Li2Mn2GeAs [P4mm], (001) surface by r²SCAN → E_surf 0.41 J/m²
Al2OSe2 [P-3m1, trigonal] by HSE06 → average volume per atom 23.9 Å3/atom
Ta3Zn2Al10 [C2/m] by r²SCAN → calculated band-gap energy 0.00 eV
Cu5Rb3O4 [P21/c, monoclinic] by r2SCAN+U → volumetric mass density 4.27 g/cm3
Os3MoSi4 [R3, rhombohedral], spin-orbit: if heavy by the Boltzmann equation for a metal (r2SCAN, scaled by Ziman's formula, with PBEsol's spin-orbit correction) → r2SCAN Ziman electron-phonon resistivity at 77 K, SOC-corrected where applicable 18.38 micro-ohm cm
(100) TaTiSr2O6 surface [I4/m, tetragonal] by r2SCAN+D3 → E_surf 1.71 J/m²
CsSiAsTe [P-43m, cubic] by HSE06 → calculated band-gap energy 2.44 eV
K2Ag2ThSe4 [C2/m] by r2SCAN+rVV10 → total magnetic moment per atom 0.00 Bohr magnetons per atom
WHfCs2B2O9 [C2221, orthorhombic] by HSE06 → calculated band-gap energy 5.60 eV
(203) NiFe3 surface [P4/mmm, tetragonal] by r²SCAN → workfunction 4.64 eV
ZnSb2 [Pbca] by r²SCAN → heat of formation -0.10 eV/atom
CuCdAuSiTe4 [I-4], temperature: 300 by derived from AMSET without the carriers' screening of phonons (r2SCAN's bands fitted to HSE06's, with spin-orbit coupling), and from the phonons' Boltzmann equation (r2SCAN+rVV10) → peak n-type ZT at 300 K with the calculated lattice thermal conductivity 0.33
orthorhombic AlAgO2 by r²SCAN → total magnetic moment per atom 0.00 Bohr magnetons per atom
VMg3O4 [Cmmm, orthorhombic], temperature: 300, grain: 20 by HSE06 → HSE06-BTE ratio of four-phonon to total scattering for heat-conducting modes at T = 300 K 7.0 %, phonon mean free path at 50% cumulative lattice thermal conductivity at 300 K (BTE, HSE06) 56.0 nm
Sn2TiHfO6 [R3m, rhombohedral], gap: HSE06, wavelength: 589, thickness: 500 by r2SCAN with independent particles and HSE06's gap, where absorption reaches 1 per μm (remark: by direct transitions alone, 0.11 eV above the indirect gap) → photon energy at α = 1 × 10⁴ cm⁻¹ 3.25 eV
AlIr2Ge2 [P3m1, trigonal] by r2SCAN+rVV10 → total magnetic moment per atom 0.00 Bohr magnetons per atom
Ti13Co2 [P-1] by r²SCAN → bulk modulus 122 GPa
Sn16O31 [Fmm2], gap: G0W0, wavelength: 589, thickness: 500 by an independent-particle absorption spectrum (r2SCAN, shifted to G0W0's gap) → calculated energy of the absorption threshold above the fundamental gap 0.23 eV, n at 589 nm 2.28, 589 nm birefringence 0.233
(110) Sn2AgP3 surface [Cmc21, orthorhombic] by r2SCAN+rVV10 → ionization potential 5.07 eV
V2MnFe6Al3 [Immm] by r²SCAN → volumetric mass density 7.04 g/cm3, ΔE vs. competing phases 80 meV/atom, atomization energy per atom 4.45 eV/atom
SnGa2ZnN4 [P-42m, tetragonal] by HSE06 with spin-orbit coupling where it matters, at 300 K → HSE06 hole DOS mass 1.65 m_0
Ta4GeSi7 [P3212, trigonal] by r²SCAN → shear modulus 154 GPa, Young's modulus (Y) 364 GPa
AsP [R3m, rhombohedral] by HSE06 → calculated direct gap E_g^dir 2.50 eV; vs experimental value: P0.5As0.5 (alloy, Cmce): band gap 0.26 eV (absorption edge from polarised infrared reflection)
SnAg3Ge4P6 [I-42m, tetragonal] by HSE06 → calculated direct gap E_g^dir 1.04 eV
Sn3SbTe2 [Immm, orthorhombic] by the RPA on formation and cohesion (on r2SCAN's orbitals) → RPA atomization energy per atom 3.02 eV/atom
ThGd2CaAs4 [Cmmm, orthorhombic] by r2SCAN+rVV10 → maximum on-site magnetic moment 7.04 μB, saturation magnetization 0.00 T, magnitude of the spin polarization at the Fermi level 0.00 %, E(lowest non-FM order) − E(FM) -6.9 meV per magnetic atom
Pt4Mn2Mg3Sr3O18 [C2/m, monoclinic] by r²SCAN → average volume per atom 13.7 Å3/atom
CoFe2 [P4/mmm, tetragonal] by r²SCAN → maximum on-site magnetic moment 2.96 μB, saturation magnetization 2.46 T, magnitude of the spin polarization at the Fermi level 41 %, E(lowest non-FM order) − E(FM) 257 meV per magnetic atom; vs experimental value: CoFe2 (phase not stated): saturation magnetisation 2.43 T (298 K, saturation induction, approximate composition)
Co7Mn [Im-3m, cubic] by r²SCAN → heat of formation -0.07 eV/atom
La3PS2 [Immm, orthorhombic] by r²SCAN → average volume per atom 26.3 Å3/atom
antiperovskite Sr3SbN by r2SCAN+rVV10 → bulk modulus 52 GPa
ScBiS3 [Pnma, orthorhombic], gap: own, wavelength: 589, thickness: 500 by r²SCAN → calculated energy of the absorption threshold above the fundamental gap 0.38 eV, calculated Kane energy E_P of the lowest direct interband transition 0.00 eV, n at 589 nm 3.34, 589 nm birefringence 0.055